Crystal  Symmetry  System  Theory  Theoretical energy band gap [eV]  expt.
scheelite strontium tungsten oxide  #88  -  HSE  6.18  -
NaLiTe  P63mc  -  HSE  3.00  -
Li3Ca4Zn5  #187  -  GGA-PBE  0.00  -
NaBC2O6  P-4m2  -  HSE  6.25  -
AcMg3N3  #194  -  HSE  2.19  -
CsSnN  #216  -  HSE  1.35  -
2H-cadmium(II) iodide  -  -  HSE06+D3  3.26  band gap = 3.48 eV (an indirect gap, at 77 K, by optical absorption, on a single crystal)
K2AgInF6  #225  -  r²SCAN  2.13  -
RbVF6  R-3m  -  HSE  4.90  -
AgHgSbTe3  #9  -  HSE  1.05  -
Ta3IrB6  P21/m  no spin  GGA-PBE  0.00  -
K3Lu(O2)3  #189  -  HSE  4.07  -